Simulation summary

Task: estimate the PET-OMat-S+D3(BJ) (machine-learned potential) result for the barium scandium copper selenide BaScCuSe₃ (P2₁/m, #11).
Answer: bulk modulus B_0 52 GPa

Task: estimate the PET-OMAD-S (machine-learned potential) result for AgCu₃ intermetallic (P4/nmm, #129).
Answer: bulk modulus B_0 141 GPa

Q: What does r²SCAN give for the cesium calcium zinc selenide Cs₂CaZn₂Se₄ (C2/m, #12)?
A: The bulk modulus B_0 is 28 GPa.

Q: What does r²SCAN give for trisilver arsenate (Ag₃AsO₄) (R3c, #161)?
A: The bulk modulus B_0 is 78 GPa.

Task: estimate the GGA-PBEsol result for NiInSn intermetallic (F-43m, #216) (remark: doubtful: the k-mesh, or the interpolation on it, may be too coarse).
Answer: bulk modulus B_0 96 GPa

Task: estimate the PET-MAD-S 1.6 (machine-learned potential) result for AgCu₂Sn₄ intermetallic (R-3m, #166).
Answer: bulk modulus B_0 71 GPa

Task: estimate the GGA-PBEsol result for Sr2CaLaTe4 (P2/m).
Answer: bulk modulus B_0 43 GPa

Q: What does rVV10 give for Sn2ZnO3 (Pmmn)?
A: The bulk modulus B_0 is 29 GPa.

Q: What does PET-MAD-S 1.6 (machine-learned potential) give for Zr₂TiAl₃ intermetallic (P6₃/mmc, #194)?
A: The bulk modulus B_0 is 102 GPa.

Task: estimate the rev-vdW-DF2 result for Hf₃ZrSe₅Te₃ (Cm, #8).
Answer: bulk modulus B_0 30 GPa

Task: estimate the GGA-PBEsol result for monoclinic indium orthoniobate.
Answer: bulk modulus B_0 174 GPa
When it is measured, the bulk modulus is 179 GPa (powder, synchrotron X-ray diffraction under pressure).

Task: estimate the GGA-PBEsol result for the strontium copper hafnium selenide Sr₂Cu₂HfSe₅ (C2/m, #12).
Answer: bulk modulus B_0 53 GPa